| Crystal | Symmetry | System | Theory | Remark | Result | observed |
|---|---|---|---|---|---|---|
| Fe4Co4SiGe3 | P-1 | - | HSE06 | doubtful: the cells may be in different spin or electronic states, so their differences needn't come from the stated change | electronic density of states near the Fermi level (within about 0.4 eV) 0.255 states/eV per atom; spin polarization near the Fermi level -13.55 % | - |
| Nb3WPt4Si4 | Pm, No. 6 | - | WC | - | electronic density of states near the Fermi level (within about 0.4 eV) 0.552 states/eV per atom | - |
| Zr2PtSiGe | I4/m, No. 87 | constrained to the Ti2PtSiGe lattice | HSEsol | - | electronic density of states near the Fermi level (within about 0.4 eV) 0.295 states/eV per atom | - |
| Nb3GeO6 | P6322, No. 182 | biaxially strained by +0.8% in the (0001) plane | PBEsol | - | electronic density of states near the Fermi level (within about 0.4 eV) 0.438 states/eV per atom; strain energy 2.181 meV per atom; ⟨σ∥⟩ (tension positive) 3.480 GPa | - |
| NpSn3 | Pm-3m, No. 221 | biaxially strained by +4.5% in the (001) plane | LDA | - | electronic density of states near the Fermi level (within about 0.4 eV) 1.775 states/eV per atom; maximum local spin moment 3.676 μB; strain energy 30.33 meV per atom; ⟨σ∥⟩ (tension positive) 4.116 GPa | unstrained NpSn3 (AuCu3 type, Pm-3m): ordered moment 0.29 μB (for Np, from Mössbauer effect, not neutrons) |
| TaSe5 | Cmcm, No. 63 | biaxially strained by -1% in the (100) plane | rVV10 | - | electronic density of states near the Fermi level (within about 0.4 eV) 0.413 states/eV per atom; strain energy 0.985 meV per atom; ⟨σ∥⟩ (tension positive) -0.648 GPa | - |
| NbSi2C3 | P3m1 | at 9 GPa | PBEsol | - | electronic density of states near the Fermi level (within about 0.4 eV) 0.232 states/eV per atom | - |
| paramontroseite VO2 | - | biaxially strained by -1.6% in the (010) plane | PBEsol+SOC | - | electronic density of states near the Fermi level (within about 0.4 eV) 0.522 states/eV per atom; maximum local spin moment 1.018 μB; largest single-atom μ_orb (magnitude) 0.024 μB | - |
| NiAlCl6 | C2/m, No. 12 | - | PBEsol+SOC | - | electronic density of states near the Fermi level (within about 0.4 eV) 0.340 states/eV per atom; maximum local spin moment 0.660 μB; largest single-atom μ_orb (magnitude) 0.036 μB | - |
| Ti2Mn2Ir2GaSi | C222, No. 21 | ↑↑↓ spin order | HSE06 | - | electronic density of states near the Fermi level (within about 0.4 eV) 0.227 states/eV per atom; spin polarization near the Fermi level -31.18 %; maximum local spin moment 1.440 μB | - |
| MnRhAsO | Pmmn, No. 59 | +−+− spin arrangement | GAM | - | electronic density of states near the Fermi level (within about 0.4 eV) 0.227 states/eV per atom; maximum local spin moment 4.331 μB; ΔE vs. the calculation with initially parallel spins -18.35 meV per Mn atom | - |
| FeSi5 | I4/mcm, No. 140 | biaxially strained by -2% in the (001) plane | AM05 | - | electronic density of states near the Fermi level (within about 0.4 eV) 0.485 states/eV per atom | - |
| bcc Fe | Im-3m, No. 229 | ↑↑↓ spin order | AM05 | - | electronic density of states near the Fermi level (within about 0.4 eV) 1.281 states/eV per atom; spin polarization near the Fermi level 11.46 %; maximum local spin moment 2.000 μB; energy relative to the FM-initialized state 125.4 meV per Fe atom | Fe (Im-3m): ordered moment 2.2 μB (for Fe, polarized neutron diffraction) |
| Ga2Al5As4Bi3 | R3m, No. 160 | constrained to the Ga2Al5P4Bi3 lattice | optB88-vdW | - | electronic density of states near the Fermi level (within about 0.4 eV) 0.064 states/eV per atom | - |
| TaWMo2S8 | P3m1, No. 156 | - | r2SCAN+D3(BJ) | - | electronic density of states near the Fermi level (within about 0.4 eV) 0.177 states/eV per atom; Hill shear modulus 38.87 GPa; E_VRH 95.94 GPa; elastic stiffness constant C11 232.0 GPa; elastic stiffness constant C12 64.64 GPa; elastic stiffness constant C13 9.14 GPa | - |
| BiSb3S3 | R-3m, No. 166 | - | r²SCAN | - | electronic density of states near the Fermi level (within about 0.4 eV) 0.084 states/eV per atom | - |
| AgPb2As3 | Cc, No. 9 | - | WC | - | electronic density of states near the Fermi level (within about 0.4 eV) 0.247 states/eV per atom | - |
| Pt5Cu2Al7 | Cmmm, No. 65 | - | PBEsol | - | electronic density of states near the Fermi level (within about 0.4 eV) 0.249 states/eV per atom | - |
| Ru21B6Sn2 | Fm-3m, No. 225 | - | r²SCAN | - | electronic density of states near the Fermi level (within about 0.4 eV) 1.014 states/eV per atom | - |
| C4H12AuN2O6 | C2/c, No. 15 | - | AM05+SOC | - | electronic density of states near the Fermi level (within about 0.4 eV) 0.111 states/eV per atom | - |
| sigma-phase Ta2Al | - | biaxially strained by +1.2% in the (001) plane | r²SCAN | - | electronic density of states near the Fermi level (within about 0.4 eV) 0.588 states/eV per atom; strain energy 5.384 meV per atom; ⟨σ∥⟩ (tension positive) 4.257 GPa | - |
| Ti7C2N5 | C2/m, No. 12 | at a pressure of 4 GPa | LDA | - | electronic density of states near the Fermi level (within about 0.4 eV) 0.350 states/eV per atom | - |
| TaMo3Se8 | P-6m2, No. 187 | +1.6% biaxial strain in (0001), no Poisson relaxation | r2SCAN+rVV10 | - | electronic density of states near the Fermi level (within about 0.4 eV) 0.197 states/eV per atom | - |
| TiCoRhSi | Cmmm, No. 65 | biaxially strained by -1% in the (001) plane | r2SCAN-L | - | electronic density of states near the Fermi level (within about 0.4 eV) 0.662 states/eV per atom | - |
| NbWTe5 | P21/m, No. 11 | - | rev-vdW-DF2 | - | electronic density of states near the Fermi level (within about 0.4 eV) 0.443 states/eV per atom | - |
| NbRu3O8 | C2/m, No. 12 | at a pressure of 10 GPa | SCAN | - | electronic density of states near the Fermi level (within about 0.4 eV) 0.595 states/eV per atom | - |
| Ta3WTi2C6 | P-3m1, No. 164 | - | HSE06 | - | electronic density of states near the Fermi level (within about 0.4 eV) 0.257 states/eV per atom; Hill shear modulus 228.4 GPa; E_VRH 557.4 GPa; elastic stiffness constant C11 632.4 GPa; elastic stiffness constant C12 173.3 GPa; elastic stiffness constant C13 192.6 GPa | - |
| Mg5Ag6In | Immm, No. 71 | - | LDA | - | electronic density of states near the Fermi level (within about 0.4 eV) 0.268 states/eV per atom | - |
| Mo4Rh8Co3Ni | Cm, No. 8 | biaxially strained by -1% in the (010) plane | PBEsol | - | electronic density of states near the Fermi level (within about 0.4 eV) 0.839 states/eV per atom; spin polarization near the Fermi level -1.94 %; maximum local spin moment 0.721 μB; strain energy 4.610 meV per atom; ⟨σ∥⟩ (tension positive) -5.721 GPa | - |
| YCo3 | R-3m, No. 166 | +1.6% [0001] uniaxial strain | vdW-DF-cx | - | electronic density of states near the Fermi level (within about 0.4 eV) 1.363 states/eV per atom; spin polarization near the Fermi level -53.90 %; maximum local spin moment 1.362 μB | unstrained YCo3 (R-3m): ordered moment 0.55 μB (single crystal, for Co, polarised neutron diffraction) |
| CoCuO4 | I41md, No. 109 | at a pressure of 8 GPa | PBEsol | - | electronic density of states near the Fermi level (within about 0.4 eV) 0.674 states/eV per atom; spin polarization near the Fermi level -17.09 %; maximum local spin moment 0.868 μB | - |
| Ta4ReWMnV | Pmm2, No. 25 | - | PBEsol | - | electronic density of states near the Fermi level (within about 0.4 eV) 0.676 states/eV per atom | - |